formula; symmetry; system; method; remark; result; measured
Ca2PbSnSi2O10; P21, monoclinic; -; r2SCAN; -; magnetic moment 0.0 μB/atom; -
W5Re2O22; C2; -; r2SCAN+U+rVV10; -; formation enthalpy -2.0 eV/atom; -
LiCdSiO3(OH); P21, monoclinic; -; r2SCAN+D4; -; mean atomic volume 11 Å³ per atom; -
Li2SrB14; P4/mbm, tetragonal; -; r2SCAN; -; magnetic moment 0.0 μB/atom; -
Co2GaGe2(0001) slab; P-3m1, trigonal; spin polarization neglected; PBEsol; -; electron work function 4.7 eV; -
Ag47BiS24; Amm2; (100) surface; r2SCAN; -; specific surface energy 0.4 J/m^2; -
RbHfTa16Bi2; P4mm, tetragonal; -; r2SCAN; -; mean atomic volume 20 Å³ per atom; -
Ta2Ir2GeSi; P-4m2; -; HSE06; -; calculated band-gap energy 1.4 eV; -
Sc6Pd6CuAl16; Fm-3m, cubic; interstitial N atom; r2SCAN; -; "binding energy for single-N insertion 1.76 eV; ΔV on adding one N atom 5.2 Å³; net cell magnetic moment change ΔM for one added N atom 0.00 μ_B"; -
V2GaN MAX phase; -; -; r2SCAN; -; "ρ 6.61 g/cm^3; cohesive energy 5.11 eV/atom; total DOS at the Fermi energy 0.678 per eV per atom"; -
zinc aluminum sulfide; P-3m1, trigonal; -; r2SCAN+D4; -; compression modulus 42 GPa; -
UZr23CO23N16; Pm, monoclinic; -; r2SCANh; -; formation enthalpy -2.8 eV/atom; -
beta-lithium orthophosphate; Pmn21, orthorhombic; -; HSE06; -; calculated band-gap energy 8.0 eV; Li3PO4 (Pnma): optical gap 8.37 eV (single crystal, 78 K, optical absorption edge at K = 100 cm-1)
Tm2GeO5; P21/c; -; HSE06; 4f moments left out; magnetic moment 0.0 μB/atom; -
Sr3MgHfSi3O12; Ia-3, cubic; -; r2SCAN; -; "shear modulus μ 78 GPa; elastic modulus 196 GPa"; -
barium aluminum niobate; P63/mmc, hexagonal; -; r2SCAN; -; formation enthalpy -3.2 eV/atom; -
Nb10ZnAl4; P42/mnm, tetragonal; compare: mixture; PBEsol; -; PBEsol band gap 0.00 eV; -
MnIrSe; F-43m; -; r2SCAN; -; magnetic moment 0.0 μB/atom; -
tungsten(IV) sulfide; P-6m2, hexagonal; -; HSE06+D3; -; calculated band-gap energy 1.8 eV; WS2 (P-6m2): optical gap 2.0 eV (film, 1 layer, photoluminescence)
Ge2VO6; P42/mnm, tetragonal; -; r2SCAN+U; -; "overpotential for water oxidation to O₂ 0.84 V; reaction Gibbs energy ΔG of the OH-to-O step 1.20 eV; ΔG_OH* 0.25 eV; absolute deviation of ΔG_O − ΔG_OH from 1.6 eV 0.40 eV"; -
La4Ni14Br; Cmmm, orthorhombic; -; r2SCAN; -; "ρ 7.45 g/cm^3; energy relative to competing phases 84 meV/atom; cohesive energy 4.64 eV/atom; total DOS at the Fermi energy 0.61 per eV per atom"; -
A15 Nb3Sb; -; -; MS2; -; "ρ 9.14 g/cm^3; total DOS at the Fermi energy 0.38 per eV per atom"; density 9.126 g/cm³ (β-W)
nickel monosilicide; I4/mmm, tetragonal; -; r2SCAN; -; mean atomic volume 16 Å³ per atom; NiSi (Pnma): volume 12.10 Å³/atom (diffraction)
KCa4Co8GaGe7; I4mm; -; r2SCAN+rVV10; -; compression modulus 38 GPa; -
Hf2TiO6; P42/mnm, tetragonal; -; r2SCANh; -; formation enthalpy -3.6 eV/atom; -
Al2Si2O7; P-31m, trigonal; interstitial F atom; r2SCAN, against HSE06's band edges; -; "acceptor level above the VBM 3.50 eV; depth of the deepest CTL from the closest band edge 3.50 eV"; -
TiFeCuSb; F-43m, cubic; -; r2SCAN; -; "maximum atomic magnetic moment μ_max 1.89 μ_B; saturation magnetic polarisation Js 0.00 T; magnitude of the spin polarization at the Fermi level 0.00 %"; -
CaTa3Ru4; Im-3m; -; r2SCAN; -; formation enthalpy -0.2 eV/atom; -
Gd3Lu5Sc2H10O10; P-4m2, tetragonal; -; HSE06; -; calculated band-gap energy 4.0 eV; -
NaSr2YMg8N8; C2/m, monoclinic; -; r2SCAN; -; compression modulus 107 GPa; -
KCuAu4; Cmmm; -; r2SCAN; -; mean atomic volume 20 Å³ per atom; -
BeGa2Se4; I-42m, tetragonal; -; r2SCAN+rVV10; -; magnetic moment 0.0 μB/atom; -